Computed values

According to AM05, caesium auride (space group Pm-3m) (+1.6% equibiaxial strain in (110)) has a calculated direct band gap of 1.520 eV.
At the DFT-PBEsol level, Al3Mo (space group Pm-3m) (remark: doubtful: the cell is unstable against strain in DFT) shows an elastic stiffness coefficient c11 of 96.70 GPa, an elastic stiffness coefficient c12 of 156.6 GPa and an elastic stiffness coefficient c44 of 104.6 GPa.
At the DFT-PBEsol level, NTiW (space group P3m1) shows a volume per atom of 11.9 Å^3/atom.
At the DFT-r2SCAN level, Rh (space group Fm-3m) shows a calculated E_g of 0.00 eV. In the lab, Rh (Fm-3m) shows a band gap of 0 eV (a metal, no gap).
According to PET-MAD-S 1.6 (machine-learned potential), AuCuPd2Sn (space group P3m1) has a bulk modulus B of 119 GPa.
According to DFT-PBEsol, pyrite FeS2 (space group Pa-3) (at 5 GPa) has a G_H of 161.9 GPa, a Young's modulus (Voigt–Reuss–Hill average) of 385.1 GPa, an elastic stiffness coefficient c11 of 499.6 GPa, an elastic stiffness coefficient c12 of 59.76 GPa and an elastic stiffness coefficient c44 of 131.7 GPa. In the lab, FeS2 (Pa-3) at ambient pressure shows a C12 of 31 GPa (single crystal, 300 K). In the lab, FeS2 (pyrite, Pa-3) at ambient pressure shows a shear modulus of 125.7 GPa (298 K, isotropic average), a Young's modulus of 286.8 GPa (298 K, average value), a C11 of 360.9 GPa (single crystal, approximate, bending and torsion) and a C44 of 105.2 GPa (single crystal, 298 K).
At the GW (G0W0@PBEsol) level, chalcopyrite-type LiN2P shows a calculated E_g of 5.35 eV.
According to DFT-PBEsol, ordered In0.5Ga0.5N (space group P-4m2) (+2.4% axial strain in the [001] direction) has a volume per atom of 13.4 Å^3/atom.